Calculated properties

ordered Hf0.25Ti0.75O2 (Cmmm) by GGA-PBEsol -> maximum first-shell O–neighbour separation r_max 2.060 Å
ordered Sn0.75Ge0.25S (Cm) by r2SCAN meta-GGA -> calculated bandgap 0.4 eV; vs experiment: Sn0.75Ge0.25S (Pnma): band gap = 1.27 eV (nanostructure, diffuse reflectance)